DFT results

TlIrTe2 (P-3m1) / HISS / volume per atom 27.5 Å³ per atom
tetragonal As2BaCuZn (I-4m2) / MS-B86bl / volume per atom 21.9 Å³ per atom
KCo2P2 (I4/mmm) / HSE06 hybrid DFT / volume per atom 17.3 Å³ per atom
tetragonal AgHfNb (P4/nmm) / r2SCAN meta-GGA / volume per atom 18.9 Å³ per atom
BaSrHgSb2 (Cmc21) / r2SCAN+D4 / volume per atom 35.1 Å³ per atom
orthorhombic AuGa2InLa (Imm2) / BLYP / volume per atom 24.5 Å³ per atom
BaAuSi3 (I4mm) / HSE06 hybrid DFT / volume per atom 20.4 Å³ per atom
monoclinic Bi2O2S3Sr2 (C2/m) / r2SCAN+rVV10 / volume per atom 22.4 Å³ per atom
SrAg3Ga (I4mm) / DFT (PBEsol) / volume per atom 22.0 Å³ per atom
WC-type SeZr (P-6m2) / r2SCAN meta-GGA / volume per atom 20.1 Å³ per atom
tetragonal Al2CuHf (P4/mmm) / HSE06 hybrid DFT / volume per atom 16.1 Å³ per atom
CdCuOS (P4/nmm), -1.5% biaxial strain in the (100) plane / SevenNet-0 (machine-learned potential) / volume per atom 15.6 Å³ per atom
tetragonal BaSr3Zn2 (P4mm) / DFT-LDA / volume per atom 34.5 Å³ per atom
tetragonal CdS5Sr4 (I4/mmm) / SevenNet-l3i5+D3(BJ) (machine-learned potential) / volume per atom 25.6 Å³ per atom
orthorhombic palladium monosilicide, biaxially strained by -1% in the (001) plane / r2SCAN meta-GGA / volume per atom 14.6 Å³ per atom [experiment: unstrained PdSi (Pnma): volume 14.51 Å³/atom (diffraction)]
hexagonal Ba3NP (P6_3/mmc) / HISS / volume per atom 29.3 Å³ per atom